Simulation summary

According to r²SCAN, a neutral O interstitial in CaIrCoSi2 (I-4m2) (25-atom cell) has a density of states within about 0.4 eV of the Fermi energy of 0.350 states/eV per atom.
According to HSE12s, Sc4SeS3 (Cmmm) has a density of states within about 0.4 eV of the Fermi energy of 0.380 states/eV per atom.
According to vdW-DF-C09, the lanthanum copper iridium germanide LaCuIrGe2 (I-4m2) has a density of states within about 0.4 eV of the Fermi energy of 0.644 states/eV per atom.
At the PBEsol level, a neutral Pd vacancy (11-fold site) in NbPd5Zn (P4/mmm) (28-atom cell) shows a density of states within about 0.4 eV of the Fermi energy of 0.271 states/eV per atom.
According to rVV10, Mn_Ti in 1T-titanium diselenide (1 in 9) has a substitutional energy of 2.1 eV.
At the PET-MAD-S 1.6+D3(BJ) (machine-learned potential) level, Li4V4Os4SnPb3 (P-43m) shows a formation energy from the elements of 0.1 eV/atom.
At the PBEsol level, the (100) surface of CaCuAl intermetallic (Pnma) (14.0 Å film) shows a density of states within about 0.2 eV of the Fermi energy of 0.478 states/eV per atom.
According to PET-OMat-S (machine-learned potential), ZrNiZn3 intermetallic (P2_1/m) has a polycrystalline shear modulus in the Voigt-Reuss-Hill approximation of 35.22 GPa, a Hill Young's modulus EH of 95.15 GPa, a Poisson's ratio (Hill) of 0.351, a vL (polycrystal) of 4.521 km/s, a polycrystalline transverse sound velocity of 2.167 km/s and a Debye temperature ΘD from the average sound velocity of 292.1 K.
At the PET-MAD-S 1.6 (machine-learned potential) level, neutral Va_Mo (site 2 of 5) in tantalum niobium molybdenum phosphide TaNbMo5P7 (P3m1) (42-atom cell, from the pure elements) shows an E_f of 2.0 eV.
According to r²SCAN, Ge7Si2C3 (Cm) has an a-axis lattice constant of 11.92 Å, a cell parameter along the b axis of 3.582 Å and a lattice parameter c of 10.23 Å.
At the PET-OMat-S (machine-learned potential) level, Bi_Mg in ordered Mg0.5Zn0.5SnAs2 (I-4) (1 in 5) shows a substitutional energy of 2.0 eV.
According to PBEsol, a neutral P vacancy (site 1 of 4) in Ga4Al3P4As3 (Imm2) (28-atom cell, from the pure elements) has an E_f of 3.9 eV.
At the PBEsol level, Nb_Ti in titanium oxide Ti4O5 (I4/m) (1 in 16) shows a density of states within about 0.4 eV of the Fermi energy of 0.463 states/eV per atom.
At the LDA level, V6CoPd intermetallic (Pm-3) shows a density of states within about 0.4 eV of the Fermi energy of 1.272 states/eV per atom.
According to PBEsol, Y5ScAsS5 (P1) has a compression modulus of 99 GPa.
According to r²SCAN, the tantalum arsenide Ta3As (I-4) has an average volume per atom of 17 Å3/atom. Experiment gives Ta3As (C2/c) a volume of 17.00 Å³/atom (diffraction).
At the r2SCAN+rVV10 level, As substituting for N (site 2 of 3) in In2Ga3N5 (I-4m2) (1 in 25) shows a substitutional energy of 2.1 eV.
At the MS1 level, neutral Mn_Sr in SrB2MnO6 (R-3) (40-atom cell) shows a computed largest eigenvalue gap in the neighborhood of the Fermi level of 2.091 eV and a computed occupied-unoccupied gap of 2.091 eV.
According to r²SCAN, the (100) ordered Mg0.5Cd0.5S surface (Pna2_1) (3.5 Å film) has an ionization potential (IP) of 6.3 eV.
At the r²SCAN level, the (001) PdSbF6 surface (Fm-3m) (12.5 Å film) shows an E_vac − EF of 6.5 eV.
According to r2SCAN+SOC, the (100) ordered Ba0.5Ca0.5 surface (P4/nmm) (7.0 Å film) (remark: doubtful: it includes the strain energy of another functional's geometry) has a specific surface energy of 0.4 J/m².
According to PBEsol+D3(BJ), a neutral Zn interstitial in Cd2ZnSSe2 (Pm) (48-atom cell, from the pure elements) (remark: doubtful: it includes the strain energy of another functional's geometry) has an E_f of 1.7 eV.
At the r2SCAN+SOC level, the tantalum molybdenum gallium carbide Ta3MoGa2C2 (P3m1) shows a formation energy from the elements of -0.5 eV/atom.
According to r2SCAN-L, a neutral P interstitial in Sc8P3Te3S (R-3m) (30-atom cell, from the pure elements) (remark: doubtful: it includes the strain energy of another functional's geometry) has an E_f of -3.8 eV.